First-principles data

Within PBE+D3(BJ), the hafnium zirconium selenide Hf$_{2}$ZrSe$_{6}$ [No. 12] is found to have an a-axis lattice constant of 19.33 angstrom, a lattice constant b of 3.727 angstrom, a c lattice constant of 6.062 angstrom, a crystallographic density D$_{x}$ of 7.011 g/cm^3, a mean NN distance of 2.670 angstrom and a lattice angle β of the conventional cell of 90.04 degrees. A Tl dopant on a Hg site (Tl$_\text{Hg}$) (4-fold site) in lead mercury zinc selenide PbHg$_{2}$Zn$_{3}$Se$_{6}$ [No. 8] (1 in 6) was studied in DFT (PBE), where its a-axis lattice constant equals 15.35 angstrom, its lattice constant b equals 4.167 angstrom, its c lattice constant equals 11.35 angstrom, its ⟨d⟩ from the doped site to its 4 NNs equals 2.879 angstrom and its relative change in mean atomic volume equals 1.347 %. Cd2SSe [P-4m2] was studied in DFT (PBEsol), where its a-axis lattice constant equals 4.214 angstrom, its c lattice constant equals 5.961 angstrom, its crystallographic density D$_{x}$ equals 5.267 g/cm^3, its mean NN distance equals 2.561 angstrom and its mean nearest-neighbour (NN) distance of selenium for a coordination number of 4 equals 2.624 angstrom. Within r2SCAN meta-GGA, LaTeCl [No. 129] is found to have an a-axis lattice constant of 4.558 angstrom and a c lattice constant of 8.312 angstrom. Experimentally, it has a = 4.517, c = 8.274 Å (X-ray diffraction). Within DFT (PBEsol), the sodium lithium yttrium oxide NaLiY$_{2}$O$_{4}$ [No. 4] is found to have an a-axis lattice constant of 6.038 angstrom, a lattice constant b of 6.353 angstrom and a c lattice constant of 6.060 angstrom. Within DFT (PBEsol), zinc-blende SiGe [F-43m] is found to have an a-axis lattice constant of 5.540 angstrom, a crystallographic density D$_{x}$ of 3.935 g/cm^3, a mean NN distance of 2.399 angstrom and a mean nearest-neighbour (NN) distance of germanium for a coordination number of 4 of 2.399 angstrom. Within DFT (PBEsol), fcc Sn is found to have an a-axis lattice constant of 4.728 angstrom, a crystallographic density D$_{x}$ of 7.460 g/cm^3, a mean NN distance of 3.343 angstrom and a smallest interatomic separation of 3.343 angstrom. Measurements on Sn (A5, I41/amd) find a density of 7.3 g/cm³ (298 K). Within PBE+D3(BJ), a P dopant on a Te site (P$_\text{Te}$) (site 2 of 3) in As$_{2}$Te$_{3}$ [No. 12] (1 in 18) is found to have an a-axis lattice constant of 14.26 angstrom, a lattice constant b of 3.954 angstrom, a c lattice constant of 9.553 angstrom, a ⟨d⟩ from the doped site to its 5 NNs of 2.765 angstrom and a relative change in mean atomic volume of -2.228 %. A Zn dopant on an In site (Zn$_\text{In}$) in yttrium scandium indium nitride YSc$_{2}$InN$_{4}$ [No. 119] (under -0.75% of biaxial strain in the (001) plane, 1 in 5) was studied in DFT (PBEsol), where its a-axis lattice constant equals 4.591 angstrom, its c lattice constant equals 9.260 angstrom, its ⟨d⟩ from the doped site to its 6 NNs equals 2.336 angstrom and its relative change in mean atomic volume equals -0.217 %. Within DFT (PBEsol), an Al dopant on a Si site (Al$_\text{Si}$) in TiGeSi [No. 43] (1 in 12) is found to have an a-axis lattice constant of 4.882 angstrom, a lattice constant b of 8.647 angstrom, a c lattice constant of 8.366 angstrom, a ⟨d⟩ from the doped site to its 10 NNs of 2.734 angstrom and a relative change in mean atomic volume of 0.616 %. Within r2SCAN meta-GGA, an In dopant on a Sn site (In$_\text{Sn}$) in tin germanide SnGe$_{3}$ [No. 160] (25% In) is found to have an a-axis lattice constant of 4.156 angstrom, a c lattice constant of 20.67 angstrom, a ⟨d⟩ from the doped site to its 4 NNs of 2.588 angstrom and a relative change in mean atomic volume of -0.269 %. Within r2SCAN meta-GGA, a 2D sheet of aluminum indium selenide AlIn$_{3}$Se$_{4}$ is found to have an a-axis lattice constant of 5.775 angstrom, a lattice constant b of 7.950 angstrom and a vertical distance between the top and bottom atoms of 3.375 angstrom. δ3-MoN was studied in DFT (PBE), where its a-axis lattice constant equals 5.754 angstrom and its c lattice constant equals 5.660 angstrom. In the lab, it shows a = 5.725, c = 5.608 Å (hexagonal, superstructure cell with doubled axes). A Ge dopant on a Sb site (Ge$_\text{Sb}$) (3-fold site) in Sb$_{2}$S$_{3}$ [No. 12] (1 in 12) was studied in r2SCAN+D3(BJ), where its a-axis lattice constant equals 14.65 angstrom, its lattice constant b equals 3.772 angstrom, its c lattice constant equals 8.960 angstrom, its ⟨d⟩ from the doped site to its 3 NNs equals 2.371 angstrom and its relative change in mean atomic volume equals -2.651 %. Within DFT (PBE), a Pb dopant on an Al site (Pb$_\text{Al}$) in scandium aluminum nitride Sc$_{4}$AlN$_{5}$ [No. 166] (1 in 4) is found to have an a-axis lattice constant of 3.170 angstrom, a c lattice constant of 38.69 angstrom, a ⟨d⟩ from the doped site to its 6 NNs of 2.276 angstrom and a relative change in mean atomic volume of 2.784 %. Within PBE+D3(BJ), rhombohedral Sb$_{2}$Se$_{3}$ [No. 166] is found to have an a-axis lattice constant of 4.024 angstrom and a c lattice constant of 28.05 angstrom. Experimentally, Sb2Se3 (R-3m) has a = 4.02 Å (film, 15 nm, RHEED). Within r2SCAN meta-GGA, the hafnium tin oxide HfSnO$_{4}$ [No. 65] is found to have an a-axis lattice constant of 6.769 angstrom, a lattice constant b of 6.819 angstrom, a c lattice constant of 3.198 angstrom, a crystallographic density D$_{x}$ of 8.128 g/cm^3, a mean NN distance of 2.071 angstrom and a smallest interatomic separation of 2.066 angstrom. Within r2SCAN meta-GGA, a Mo dopant on a Nb site (Mo$_\text{Nb}$) in AlB2-type NbB$_{2}$ [No. 191] (1 in 8) is found to have an a-axis lattice constant of 3.095 angstrom, a c lattice constant of 3.314 angstrom, a ⟨d⟩ from the doped site to its 12 NNs of 2.431 angstrom and a relative change in mean atomic volume of -0.742 %. A Ga dopant on an Al site (Ga$_\text{Al}$) in fluorite-type PtAl$_{2}$ (1 in 16) was studied in DFT (PBEsol), where its a-axis lattice constant equals 5.897 angstrom, its ⟨d⟩ from the doped site to its 4 NNs equals 2.568 angstrom and its relative change in mean atomic volume equals 0.044 %. Within DFT (PBEsol), MoGeSi [I4mm] is found to have an a-axis lattice constant of 3.245 angstrom and a c lattice constant of 8.009 angstrom. Within DFT (PBEsol), a Si dopant on an Al site (Si$_\text{Al}$) in potassium aluminum fluoride K$_{2}$AlF$_{5}$ [No. 123] (1 in 4) is found to have an a-axis lattice constant of 6.032 angstrom, a c lattice constant of 3.741 angstrom, a ⟨d⟩ from the doped site to its 6 NNs of 1.723 angstrom and a relative change in mean atomic volume of 5.319 %. PtPdGeSi [No. 26] was studied in r2SCAN meta-GGA, where its a-axis lattice constant equals 3.590 angstrom, its lattice constant b equals 6.136 angstrom, its c lattice constant equals 5.667 angstrom, its crystallographic density D$_{x}$ equals 10.70 g/cm^3, its mean NN distance equals 2.459 angstrom and its smallest interatomic separation equals 2.436 angstrom. A W dopant on a vanadium site (W$_\text{V}$) in vanadium tantalum carbide VTaC$_{2}$ [No. 166] (14.3% W) was studied in DFT (PBEsol), where its a-axis lattice constant equals 3.060 angstrom, its c lattice constant equals 14.80 angstrom, its ⟨d⟩ from the doped site to its 6 NNs equals 2.145 angstrom and its relative change in mean atomic volume equals 1.131 %. Within r2SCAN meta-GGA, SnSiO$_{4}$ [No. 4] is found to have an a-axis lattice constant of 5.321 angstrom, a lattice constant b of 4.244 angstrom and a c lattice constant of 7.736 angstrom.